Simulation summary

CuGe2SnO5 in P3m1 | DFT-LDA | average volume per atom 13.6 Å^3/atom
Ga6As3PSb2 in P1, +3% biaxial strain in the (001) plane | DFT (PBEsol) | average volume per atom 25.1 Å^3/atom
CrNdGe3 in P63/mmc | DFT (PBE) | average volume per atom 18.8 Å^3/atom; vs measured: volume 18.50 Å³/atom (295 K, diffraction)
Sn2TiS6 in P-3m1, at 3 GPa | rev-vdW-DF2 | average volume per atom 20.2 Å^3/atom
LiMoTa2 in Fm-3m | DFT (PBEsol) | average volume per atom 16.0 Å^3/atom
rock salt CsCl | PET-MAD-S 1.6 (machine-learned potential) | average volume per atom 42.7 Å^3/atom; vs measured: volume 43.24 Å³/atom (diffraction)
TaMo3 in Pm-3n | PW91 | average volume per atom 16.7 Å^3/atom
NbBiO4 in Pnna | r2SCAN meta-GGA | average volume per atom 14.0 Å^3/atom; vs measured: volume 13.83 Å³/atom (diffraction)